Calculated properties

Crystal	Space group	experiment	Functional	Result
tetragonal USbTe	P4/nmm	saturation moment per atom 0.6433 μB (2 K, vibrating-sample magnetometry)	r2SCAN+rVV10	net spin moment 0.91 μ_B/atom
triclinic C₄S₃Cl₄	P-1	-	r2SCAN + SOC	valence-band spin-splitting energy 0.00 meV; valence-band spin-splitting coefficient α 0.00 eV Å; SOC-induced conduction-band spin splitting 0.00 meV; linear spin-splitting coefficient of the conduction band 0.00 eV Å
tetragonal Heusler Rh₂MnSb	-	-	DFT-r2SCAN	zz component of the Sb electric-field-gradient tensor in its principal axis system -4.00 ×10²¹ V/m²; η of the EFG at Sb 0.00; absolute value of eQV_zz/h at the antimony nucleus 52.5 MHz; highest-frequency Sb NQR line 15.8 MHz
orthorhombic ordered SbTe₀.₅Se₂.₅	Cmcm	-	r2SCAN+rVV10	Se 4p electron count per atom (filled states) 4.4; band center ε_4p − EF of occupied Se states -2.49 eV
orthorhombic CeNi₅B₂	Immm	-	DFT-r2SCAN	width of the hyperbolic frequency range 0.00 eV; mean interband ε″ (800–2500 nm) 47
monoclinic Y₄AsP₂S	P2/m	-	DFT-r2SCAN	mean atomic volume 22.9 Å³ per atom
triclinic BaSc₂(P₂O₇)₂	P-1	-	DFT-r2SCAN	elastic stiffness C11 135 GPa; elastic stiffness C12 32.3 GPa; elastic stiffness C13 7.8 GPa; elastic stiffness C22 136 GPa; elastic stiffness C23 4.4 GPa; elastic stiffness C33 88.2 GPa
needle-like strontium hafnium selenide	Pnma	-	DFT-HSE06	calculated minimum vertical gap between the valence and conduction bands 0.89 eV; calculated electronic band gap Eg with SOC included 0.82 eV; calculated direct gap Eg,dir with spin-orbit coupling included 0.82 eV
tetragonal EuPd₂Sn₂	P4/nmm	-	DFT-r2SCAN	density 8.82 g/cc
triclinic C₁₂H₁₉BiCl₂N₂	P-1	-	r2SCAN+rVV10	calculated direct gap Eg,dir with spin-orbit coupling included 3.63 eV
rhombohedral Y₂IrTe	R3m	-	r2SCAN+rVV10	λ_dip (reflectance) 580 nm; reflectance R(λ_dip) 33 %
Mg6Pt5	Cmmm	-	DFT-r2SCAN	real dielectric function ε1(633 nm) -9.6; dielectric loss factor ε″ at 633 nm wavelength 13